Simulation summary

| Crystal | Space group | Method | Result | lab value |
|---|---|---|---|---|
| Sn3Si7 | I-4m2 | r2SCAN | lowest zone-centre optic mode frequency (negative when imaginary) 38.50 1/cm | - |
| χ-WCo$_3$ | - | PET-OMat-S (machine-learned potential) | cell volume per atom 11.5 Å^3/atom | volume = 11.69 Å³/atom (diffraction) |